First-principles data

gallium sesquioxide, (100)-cut slab, ~12 Å thick, outermost Ga replaced by In | RPBE | ionization energy: 6.59 eV
pseudobrookite-type trititanium pentaoxide | DFT (PBEsol) | net magnetic moment: 0.20 μB/atom
lautite (CuAsS) | DFT (PBEsol) | lattice constant a: 11.26 Å | lattice constant b: 3.758 Å | lattice constant c: 5.367 Å | density: 4.986 g/cm³ | mean distance to the nearest neighbour: 2.264 Å | shortest distance between two atoms: 2.255 Å; vs measured: a = 11.347, b = 3.753, c = 5.453 Å (298 K, diffraction, on the paper's own axes); CuAsS (lautite, Pna21): density 4.9 g/cm³
ordered CdS$_{0.5}$Se$_{0.5}$ in P$\bar{4}$m2, point defect Cl$_{S}$, +3% biaxial strain in the (001) plane, 1/8 doping | DFT (PBEsol) (remark: doubtful) | substitution energy: 0.22 eV
lithium chloride in R$\bar{3}$m, point defect S$_{Cl}$, +1% equibiaxial strain parallel to (111), S doping level 12.5% | SCAN | net spin moment of the cell: 1 μB | largest spin moment on one atom: 0.433 μB
Ba$_{2}$ZrSnP$_{2}$Cl$_{2}$, 2D sheet | hybrid DFT (HSE06) (remark: doubtful) | ionization energy: 3.81 eV
D03 Fe$_{3}$Co(1 1 0) surface in Fm$\bar{3}$m, 6.0 Å thick | DFT (PBE) | mean distance to the nearest neighbour: 2.442 Å | distance between the film's outermost nuclei: 4.114 Å | shortest distance between two atoms: 2.405 Å
Ba3In2O6 in I4/mmm, (101) surface, 12.4 Å film | DFT (PBEsol) | electron affinity: 3.47 eV
BaMn$_{2}$P$_{2}$ in I4/mmm, point defect As$_{P}$, on 1 of 10 sublattice sites | DFT (r2SCAN) (remark: doubtful: it includes the strain energy of another functional's geometry) | substitution energy: 0.50 eV
YSc$_{2}$AlN$_{4}$ in P2/m | MACE-MPA-0 (machine-learned potential) | elastic Debye temperature: 757.0 K
ordered Sn$_{0.5}$Ge$_{0.25}$Si$_{0.25}$ in P3m1, neutral point defect V$_{Sn}$ (next to 1 Ge and 3 Si), biaxially strained by -0.75% in the (0001) plane, supercell of 36 atoms, pure-element chemical potentials | DFT (PBEsol) (remark: doubtful: it includes the strain energy of another functional's geometry) | formation energy: 1.79 eV
CoNiSi$_{2}$(1 1 0) surface in Pmm2, 4.4 Å thick | DFT-LDA | density of states within about 0.2 eV of the Fermi level: 0.804 states/eV per atom
ordered WGe$_{0.5}$Si$_{1.5}$(1 1 0) surface in P4mm, 4.6 Å thick | rev-vdW-DF2 (remark: doubtful: it includes the strain energy of another functional's geometry) | surface energy: 2.30 J/m2
wolframite-type scandium orthotantalate(0 1 0) surface, 5.7 Å thick | MACE-MPA-0 (machine-learned potential) | surface energy: 0.70 J/m2
In2PAs in P3m1, (11-20) surface, 6.4 Å film | HSE03 | calculated smallest direct gap: 1.762 eV
ordered W$_{0.5}$Mo$_{0.5}$O$_{3}$ in Pmn2$_{1}$ | DFT (PBE) | calculated smallest direct gap: 2.125 eV